DFT results

Q: What does BLYP give for tetragonal HfPt2 intermetallic in I4/mmm, No. 139?
A: The density of electronic states g(E) within roughly 0.2 eV on either side of the Fermi level is 0.509 states/eV per atom and the average v_F is 4.411 10⁵ m/s.

Task: estimate the AM05 result for tetragonal CsNaLiTaS4 in I-4, No. 82 (at 4 GPa).
Answer: volume 24 A^3/atom

Task: estimate the hybrid DFT (HSE06) result for monoclinic SrNbSbO6 in Cm, No. 8.
Answer: theoretical lowest direct band-gap energy E_dir 4.707 eV

Task: estimate the hybrid DFT (HSE06) result for orthorhombic vanadium germanide V5Ge in Cmmm, No. 65.
Answer: density of electronic states g(E) within roughly 0.4 eV on either side of the Fermi level 0.609 states/eV per atom

Task: estimate the MACE-MPA-0 (machine-learned potential) result for hexagonal Ni3Pb intermetallic in P63/mmc, No. 194.
Answer: bulk modulus K 115 GPa

Q: What does WC give for L12 TiIr3 in Pm-3m?
A: The density of electronic states g(E) within roughly 0.4 eV on either side of the Fermi level is 0.712 states/eV per atom.

Task: estimate the r2SCAN+D3(BJ) result for 4H-SnS2 (+2% biaxial strain in the (0001) plane, other dimensions held).
Answer: theoretical band-gap energy 1.5 eV
When unstrained SnS2 (4-layer polytype, P63mc) is measured, the band gap is 2.22 eV (optical absorption).

Q: What does hybrid DFT (HSE06) give for tetragonal ordered Cd0.5Hg0.5S in P-4m2, No. 115 (at 4 GPa)?
A: The theoretical band-gap energy is 1.3 eV.

Q: What does r2SCAN+D3(BJ) give for GeBiSe3 in R-3 (on the lattice of SiBiSe3)?
A: The lowest zone-center optical phonon frequency (negative if imaginary) is 30.00 cm⁻¹.

Task: estimate the DFT-PBEsol result for rhombohedral LiLaAg2 intermetallic in R-3m, No. 166.
Answer: E_form -0.2 eV per atom

Task: estimate the DFT (LDA) result for orthorhombic In5GaP4Sb2 in C222, No. 21 (+1% uniaxial strain along [010]).
Answer: volume 27 A^3/atom

Q: What does MS0 give for cubic WCo2 intermetallic in Fd-3m, No. 227?
A: The volume is 12 A^3/atom.

Q: What does PET-MAD-S 1.6 (machine-learned potential) give for Hf2PbC in P63/mmc (+1.5% biaxial strain in the (0001) plane)?
A: The lowest zone-center optical phonon frequency (negative if imaginary) is 43.80 cm⁻¹.

Q: What does DFT (r2SCAN) give for orthorhombic V6CN5 in Amm2, No. 38?
A: The E_form is -1.0 eV per atom.

Q: What does hybrid DFT (HSE06) give for cubic platinum silicide PtSi2 in Fm-3m, No. 225?
A: The density of electronic states g(E) within roughly 0.2 eV on either side of the Fermi level is 0.188 states/eV per atom and the average v_F is 8.715 10⁵ m/s.

Task: estimate the DFT (r2SCAN) result for TaMo3Ru4Au4 in Imm2.
Answer: density of electronic states g(E) within roughly 0.4 eV on either side of the Fermi level 0.667 states/eV per atom and frequency of the highest optical mode at Γ in the computed cell 238.2 cm⁻¹